Simulation summary

| formula | space group | case | theory | computed minimum direct band gap [eV] | observed |
|---|---|---|---|---|---|
| Li3Sb | Fm-3m | +3.6% shear strain between [001] and [110] | HSE06@PBE | 2.836 | Li3Sb (Fm-3m): smallest direct gap 3.1 eV (film, optical) |
| GaN | - | - | GW (G₀W₀@PBE) | 3.119 | band gap 3.36 eV (hexagonal, 300 K) |
| fluorite-type SrCl2 | Fm-3m | - | PBE | 5.522 | band gap 7.5 eV |
| alpha-quartz SiO2 | P3121 | +2% biaxial strain in the (0001) plane, other dimensions held | HSE06@PBE | 7.872 | unstrained SiO2 (P42/mnm): optical gap 8.75 eV (single crystal, 290 K, optical absorption threshold) |